First-principles data

zinc-blende GaN in F-43m, -1.2% biaxial strain in the (001) plane by GW (G0W0@PBE) → calculated lowest direct band-gap energy E_dir 2.981 eV [experiment: unstrained GaN (zincblende, F-43m): band gap = 3.3 eV (0 K)]
Ca2OF2 in Cmmm by LDA → calculated E_g 2.76 eV
Na4PtPd in R-3m by PBE (remark: doubtful: it includes the strain energy of another functional's geometry) → E_f 0.07 eV per atom
ordered MoS0.5Se1.5, two-dimensional crystal, in-plane uniaxial ε = +2%, ⊥ shortest lattice translation, other dimensions kept constant by WC → calculated E_g 1.51 eV
Cs2CuAlI6 in Fm-3m by PBE → E_f -0.95 eV per atom
In3AlN4 in Pm, -1.5% biaxial strain in the (100) plane by r2SCAN → cell length a 5.614 Å, unit-cell parameter b 3.368 Å, c-axis lattice parameter 5.882 Å, ρ 6.382 g cm⁻³, nearest-neighbor distance averaged over all atoms 2.009 Å, smallest first-neighbour distance of nitrogen 1.883 Å
CaCo2PAs in I4mm by PBEsol → DOS near E_F (about ±0.2 eV) 0.567 states/eV per atom, electron spin polarization in an energy window around E_F 26.32 %, largest local magnetic moment (spin contribution) 0.547 μB
CuZnO2 in P4mm by rVV10 → DOS near E_F (about ±0.2 eV) 0.239 states/eV per atom, average electron speed at the Fermi level 5.121 10⁵ m/s
TlSe-type In0.5Ga0.5Se, ε_biax = +0.75% in the (110) plane by r2SCAN (remark: doubtful: the gap is so narrow that the bands may be crossed or inverted) → calculated E_g 0.06 eV
TiWO5 in Cc, ε_biax = +0.8% in the (100) plane by PBE → longest W–neighbour distance in the first coordination sphere 2.192 Å, lattice strain Δd/d_0 of the (100) planes -0.370 %
InGa2As3 in I-4m2, ε_biax = +1.2% in the (001) plane by PBEsol → calculated E_g 0.00 eV
Sb3S4 in P63/m by PBE → E_f -0.04 eV per atom
CoFe in P-6m2 by PET-OMat-S (machine-learned potential) → average volume per atom 10.0 Å^3/atom [experiment: CoFe (Pm-3m): volume = 11.66 Å³/atom (diffraction)]
CaMgHfGe2 in Cmmm, ε_biax = +1% in the (001) plane by MACE-MPA-0 (machine-learned potential) → average volume per atom 21.1 Å^3/atom
FePtNi in P3m1 by PBE → cell length a 2.678 Å, c-axis lattice parameter 6.347 Å, ρ 13.04 g cm⁻³, nearest-neighbor distance averaged over all atoms 2.548 Å
SnCuO2 in P4mm by LDA → calculated E_g 0.00 eV